crystal	symmetry	system	method	remark	result	measured
RbIBr2	P6_3/mmc	-	HSE06	-	calculated smallest direct gap 3.064 eV; hole mass (harmonic mean over directions) 2.130 m_e; elastic constant C11 7.74 GPa; elastic constant C12 4.96 GPa; elastic constant C13 6.48 GPa; elastic constant C33 15.03 GPa	-
alpha-Si3N4	-	+4.5% biaxial strain parallel to (11-20)	HSE06	-	calculated smallest direct gap 5.900 eV	unstrained Si3N4 (P31c): optical gap = 5.6 eV (powder, diffuse reflectance edge)
Al6As5N	P31m	-	PET-OMAD-S (machine-learned potential)	-	longitudinal speed of sound in a polycrystal 5.967 km/s; transverse speed of sound in a polycrystal 3.309 km/s; elastic Debye temperature 403.4 K	-
P2Se3	P-3m1	-	r²SCAN+D4	doubtful: the gap is so narrow that the bands may be inverted	mean electron mass 0.10 electron masses	-
YAgTe2	P2/m	-	PBEsol	-	energy of formation -0.89 eV per atom	-
SrCd2Bi2	P-3m1	-	BEEF-vdW	-	volume 34.8 Å³ per atom	-
IrCuAl4	I422	-	PBEsol	-	resistivity times mean free path, ρλ (along c) 15.76 10⁻¹⁶ Ω m²	-
FrLiCuPo2	I-4m2	-	PET-MAD-S 1.6 (machine-learned potential)	doubtful: it relaxed to a cell whose proportions differ from the given one's by over 8%	volume 32.8 Å³ per atom	-
K5AuP2	R-3m	-	MACE-MPA-0+D3(BJ) (machine-learned potential)	-	lowest optical phonon at the zone centre (negative if imaginary) 54.40 cm⁻¹	-
C40 CrSi2	-	5 GPa	LAK	-	volume 11.5 Å³ per atom	CrSi2 (P6422) at ambient pressure: volume = 12.02 Å³/atom (diffraction)
ordered Pb2CdSe2.5Te0.5	P-3m1	+1.5% biaxial strain in (0001), no Poisson relaxation	DSH	-	calculated band gap 0.79 eV	-
MgCdZr2Zn2	Imma	-	SevenNet-l3i5 (machine-learned potential)	doubtful: it relaxed to a cell whose proportions differ from the given one's by over 8%	elastic Debye temperature 171.5 K	-
SnTe	R3m	-	LDA	-	volume 29.9 Å³ per atom	SnTe (Fm-3m): volume = 31.11 Å³/atom (diffraction)
AuRh	P-6m2	constrained to the IrRh lattice	HSE06	without LO-TO splitting	top optical phonon 243 cm⁻¹	-
ordered In0.4Ga0.6N	R3m	-	PBEsol	-	elastic constant C33 335.9 GPa; elastic constant C44 59.49 GPa; Poisson's ratio (Hill average) 0.300; Vickers hardness (empirical estimate) 11.11 GPa; longitudinal speed of sound in a polycrystal 6.294 km/s; transverse speed of sound in a polycrystal 3.362 km/s	-
SnSTe	P2_1/c	-	LDA	-	energy of formation -0.18 eV per atom	-
BaSr2Tl3S3Cl3	Cm	-	rVV10	-	hole mass (harmonic mean over directions) 0.871 m_e; shear modulus (Hill average) 11.16 GPa; Young's modulus (Hill average) 29.21 GPa; highest zone-centre vibration of the computed cell 217.1 cm⁻¹; energy of mixing from SrTlSCl and BaTlSCl in the R3m structure -0.597 meV/atom; Poisson's ratio (Hill average) 0.309	-
Lu2BiSbO6	R3	-0.5% biaxial strain parallel to (0001)	MS-B86bl	-	volume 17.2 Å³ per atom	-
PtCoO2	R-3m	-	LAK	-	density of states within about 0.2 eV of the Fermi level 0.112 states/eV per atom	-
PdPbF6	R-3m	-	RPA@r²SCAN	doubtful: it includes the strain energy of another functional's geometry	energy of formation -1.75 eV per atom	-
BaCaZnBi2	Cmc21	+1.5% biaxial strain in the (001) plane	PET-OMAD-S+D3(BJ) (machine-learned potential)	without LO-TO splitting	top optical phonon 228 cm⁻¹	-
Ta2Ni	P4/nmm	-	r²SCAN	without LO-TO splitting	top optical phonon 216 cm⁻¹	-
ordered Rb0.5Na0.5AgSeTe2	C2	-	PBEsol	-	highest zone-centre vibration of the computed cell 169.1 cm⁻¹	-
Fe5Ge	P-3m1	-	HSE06	-	volume 12.6 Å³ per atom	-
Mg2ScTaO6	R3	-0.75% biaxial strain parallel to (0001)	PBEsol	-	calculated band gap 4.40 eV	-
In3NPAs	P3m1	4 GPa	SevenNet-0 (machine-learned potential)	-	volume 22.3 Å³ per atom	-
V2Sn	I4/mmm	-	PBEsol	-	density of states within about 0.2 eV of the Fermi level 0.671 states/eV per atom; mean Fermi velocity 3.285 10⁵ m/s	-
IrRhPt10	C2/m	+3% biaxial strain parallel to (001)	r²SCAN	-	density of states within about 0.4 eV of the Fermi level 1.481 states/eV per atom; mean in-plane stress, positive in tension 6.585 GPa	-
La2Zr3Zn2	R3m	-	PBEsol	doubtful	resistivity at 300 K 167.7 μΩ cm	-
WPt2	I4/mmm	-	rev-vdW-DF2	doubtful: the average over energy may be far from the value at the Fermi level itself, and can even change the other way	density of states within about 0.2 eV of the Fermi level 0.562 states/eV per atom	-
ordered Cs0.5Rb0.5LaO2	P-6m2	+1.5% biaxial strain parallel to (0001)	PBEsol	-	volume 20.3 Å³ per atom	-
Sb2CrO2S3	I4/mmm	-	SevenNet-0 (machine-learned potential)	without LO-TO splitting	top optical phonon 485 cm⁻¹	-